Computed values

* SrAgCu₂Sb₂ (space group P-3m1, no. 164): PET-MAD-S 1.6 (machine-learned potential) ΔH_f -0.35 eV per atom
* Ru₂Al₃ (space group I4/mmm, no. 139), Mo incorporated on the Al sublattice (Mo_Al) (next to 6 Al and 8 Ru), 1/15 substitution: DFT-PBEsol energy of substitution 1.19 eV
* La₂Hf₂O₅Se₂ (space group I4/mmm, no. 139): N12 hole effective mass (harmonic mean over directions) 0.615 mₑ
* Sr2Ca2Bi2S (space group Fmmm): DFT-r2SCAN hole effective mass (harmonic mean over directions) 0.280 mₑ
* Sn₃GeSi₂ (space group Cm, no. 8), (0 1 0)-oriented surface, H-terminated 8.5 Å slab: DFT-PBEsol ionization potential 4.52 eV
* Y2NiF8 (space group C2/m): DFT-PBEsol Voigt–Reuss–Hill shear modulus 39.35 GPa, isotropic Young's modulus in the Voigt–Reuss–Hill (VRH) scheme 103.7 GPa, largest local spin magnetic moment μ_spin 1.677 Bohr magnetons, Poisson's ratio ν_H in the Hill approximation 0.317, longitudinal sound speed in the polycrystalline material 5.670 km s⁻¹, transverse sound velocity v_t of the polycrystalline aggregate 2.933 km s⁻¹
* ZrPtPdIn (space group F-43m), (110) surface, 4.6 Å film: r²SCAN+SOC (remark: doubtful: it includes the strain energy of another functional's geometry) surface energy 1.36 J/m2
* VSe2 (space group Cmce), sheet, 2 layers: DFT (LDA) electron work function 5.78 eV [experimental value: VSe2 (P-3m1): work function = 5 eV (film, 1 layer, 300 K, synchrotron photoemission)]
* CuBO₂ (space group I-42d, no. 122), (1 1 0)-oriented surface, 15.2 Å thick film: r²SCAN+D3(BJ)-ATM electron affinity 3.46 eV
* CaLa2ThN4 (space group I4/mmm), (100) surface, 7.7 Å film: DFT-PBEsol electron affinity 1.72 eV
* Cs₂Pt₃Te₄ (space group Fmmm, no. 69), (1 1 0)-oriented surface, 12.1 Å thick film: HSEsol (remark: doubtful: it includes the strain energy of another functional's geometry) surface energy 0.78 J/m2
* YPd₆Al (space group P4/mmm, no. 123): optB88-vdW electronic density of states near the Fermi level (within about 0.4 eV) 0.644 states/eV per atom